Task: estimate the GGA-PBEsol result for AuCu2Li (I-4m2, #119).
Answer: volume 13.1 Å³/atom

Q: What does GGA-PBEsol give for IrCu3Al3 (R3m, #160)?
A: The volume is 13.5 Å³/atom.

Q: What does SOGGA give for ordered Zn0.2Cd0.2Hg0.6S0.4Te0.6 (Pm, #6) (-0.5% biaxial strain in the (001) plane)?
A: The volume is 28.7 Å³/atom.

Q: What does rMS-RPBEl give for YCu4Ga (Cmmm, #65)?
A: The volume is 15.1 Å³/atom.

Q: What does r²SCAN give for fcc silver?
A: The volume is 17.3 Å³/atom.
Experiment gives it a volume of 17.06 Å³/atom (diffraction).

Task: estimate the r²SCAN result for In4BiTe3 (I4/mmm).
Answer: volume 30.3 Å³/atom

Q: What does GGA-PBEsol give for Ba2Pt2Pd2P3 (I-4m2, #119)?
A: The volume is 19.7 Å³/atom.

Q: What does DFT-LDA give for K4CdZnSn2 (C2/m)?
A: The volume is 32.8 Å³/atom.

Task: estimate the GGA-PBEsol result for NiCo2S4 (nickel cobalt sulfide) (Fd-3m, #227) (-1% biaxial strain in the (001) plane).
Answer: volume 13.7 Å³/atom

Q: What does r²SCAN give for Ac2HfN2S2 (I4/mmm, #139)?
A: The volume is 20.2 Å³/atom.

Q: What does rev-vdW-DF2 give for AsOF (P21, #4) (-1% biaxial strain in the (010) plane)?
A: The volume is 16.2 Å³/atom.

Q: What does PET-OMat-S (machine-learned potential) give for V3Si4C7 (R3m, #160) (at 7.5 GPa)?
A: The volume is 10.6 Å³/atom.